Calculated properties

crystal	symmetry	system	theory	remark	result	lab value
WMo3S8	P-6m2	-	PBE+D3(BJ)	-	volume 17.3 Å³ per atom	-
Li7VAs4	C2/c	+2.4% shear strain between [100] and [010]	PBE	-	theoretical band gap 0.91 eV	-
Ti4Ta4CN7	Amm2	-	PBEsol	-	volume 10.0 Å³ per atom	-
K2OsF5Br	I4mm	-	SevenNet-l3i5 (machine-learned potential)	-	formation energy -2.07 eV per atom	-
Ni6GaAl	P4/mmm	(001) biaxial strain, ε = -1%	PBEsol	-	strain normal to the (001) plane 1.283 %	-
YRh2Si2	I4/mmm	P = 6 GPa	MACE-MPA-0 (machine-learned potential)	-	volume 16.0 Å³ per atom	-
Pb2BiTaO6	Amm2	+3.38% shear, axes [001] and [100]	PBEsol	-	hole mass (harmonic mean over directions) 0.609 m_e; energy relative to the unstrained cell -0.243 meV/atom; shear stress -0.048 GPa	-
trigonal Se	P3221	-1.5% uniaxial strain along [1-100]	PET-OMAD-S+D3(BJ) (machine-learned potential)	without LO-TO splitting	highest zone-center phonon frequency 259 cm⁻¹	unstrained Se (chain-structured selenium, P3121): highest zone-centre phonon 236 cm⁻¹ (powder, Raman spectroscopy)
CsBaI3	Pm-3m	-	PET-OMat-S (machine-learned potential)	-	shear modulus (Hill average) 3.49 GPa; Young's modulus (Hill average) 9.45 GPa; elastic constant C11 26.58 GPa; elastic constant C12 2.95 GPa; elastic constant C44 1.04 GPa; Poisson's ratio (Hill average) 0.354	-
MgHgBr4	P-4m2	-	SevenNet-l3i5+D3(BJ) (machine-learned potential)	-	formation energy -1.12 eV per atom	-
Ti3Hf2C2N3	R3m	(0001) biaxial strain, ε = -1.2%	PBE	-	theoretical band gap 0.00 eV	-
wurtzite ZnS	-	-	GLLB-SC	-	theoretical smallest direct gap 3.729 eV	band gap 3.91 eV (2H, 2 K, gap at Gamma)
CsCl-type TiFe	-	-	PBEsol	-	volume 12.4 Å³ per atom	volume 13.18 Å³/atom (diffraction)
PbSi2N4	Cc	-	revPBE+D3(BJ)	-	formation energy -0.21 eV per atom	-
Zr2CrRe2B6	C2/c	-	PBE	-	formation energy -0.54 eV per atom	-
SnMoSe4	P3m1	-	LDA	-	formation energy -0.29 eV per atom	-
Hf3TiO8	C222	-	PBE	doubtful	hole mass (harmonic mean over directions) 3.102 m_e	-
CdHgS2	P-4m2	+2% uniaxial strain along [110]	PBEsol	-	lowest optical phonon at the zone centre (negative if imaginary) 34.55 cm⁻¹	-
AgAl	P213	-	PET-OMAD-S (machine-learned potential)	-	volume 16.3 Å³ per atom	AgAl (R-3m): volume 17.18 Å³/atom (diffraction)
β-Si3N4	P63/m	uniaxial ε_[0001] = +2%, ε⊥ = 0	HSE06	-	theoretical smallest direct gap 5.705 eV	unstrained Si3N4 (γ, spinel, Fd-3m): band gap 5.05 eV
hcp Li	P63/mmc	-	PBE	-	lattice constant a 3.029 Å; lattice constant c 5.072 Å; density 0.572 g/cm³; mean distance to the nearest neighbour 3.029 Å; shortest distance from Li to its first shell of neighbours 3.029 Å; longest distance from Li to its first shell of neighbours 3.080 Å	a = 3.111 Å (β (A3, hcp), below 78 K), density 0.544 g/cm³ (hcp, 78 K, X-ray diffraction)
SiGe3C4	P-43m	(111) biaxial strain, ε = +3%	MACE-MPA-0 (machine-learned potential)	-	energy relative to the unstrained cell 26.87 meV/atom; mean in-plane stress, positive in tension 11.66 GPa	-
HfZr2NbO8	Cm	-	SevenNet-0 (machine-learned potential)	-	shear modulus (Hill average) 28.12 GPa; Young's modulus (Hill average) 79.44 GPa; Poisson's ratio (Hill average) 0.413; longitudinal speed of sound in a polycrystal 5.823 km/s; transverse speed of sound in a polycrystal 2.246 km/s; elastic Debye temperature 311.3 K	-
In3GaSe4	P3m1	(10-10) biaxial strain, ε = -2%	PBE+D3(BJ)	-	volume 27.2 Å³ per atom	-